At the r²SCANh level, CuMg2GaS4 (space group I-42m) shows a net spin moment of 0.00 Bohr magnetons per atom.
According to PBE, calcium europium platinum phosphide (Ca2EuPt3P3) (space group P-62m) has a formation enthalpy of -1.16 eV/atom.
At the the RPA on formation and cohesion (on PBEsol's orbitals) level, YPb intermetallic (space group I41/amd) shows a ΔEf^RPA of -0.64 eV/atom and a cohesive energy E_coh from ACFDT-RPA of 4.06 eV/atom.
At the r²SCAN+rVV10 level, Si2H6Te (space group Fmm2) shows an atomic volume of 15.8 Å³/atom.
According to PBE, tantalum vanadium boride (TaVB2) (space group Amm2) has an atomic volume of 10.3 Å³/atom.
At the r²SCAN+rVV10 level, BaRh4P4 (space group Cmmm) shows a crystallographic density Dx of 5.77 g/cm³, an energy relative to competing phases of 66 meV per atom, an E_coh per atom of 5.31 eV/atom and an electronic DOS g(EF) of 0.31 per eV per atom.
At the r2SCAN level, iron gallium oxide (FeGaO3) (space group Pc) shows a net spin moment of 0.00 Bohr magnetons per atom. Experimentally, FeGaO3 (orthorhombic Pc2_1n, Pna21) has a saturation moment per atom of 0.09 μB (ceramic, 5 K, vibrating sample magnetometry).
At the r²SCAN, on the structure from r²SCAN+rVV10, of the electrons alone level, Hg2O (space group P-1) shows a n_r2SCAN of 3.151 and a birefringence Δn (r2SCAN) of 0.702.
According to HSE06+D3, lithium tin fluoride (LiSnF3) (space group R-3) has an atomic volume of 12.8 Å³/atom.
At the r²SCAN+U level, copper titanium fluoride (Cu3Ti2F14) (space group P-1) shows a formation enthalpy of -2.71 eV/atom.
At the r²SCAN+U level, Sr3(VO)2(AsO4)4 (space group P1) shows an atomic volume of 13.3 Å³/atom.
At the PBE level, BaNiO3-type BaTiSe3 shows an atomic volume of 26.3 Å³/atom.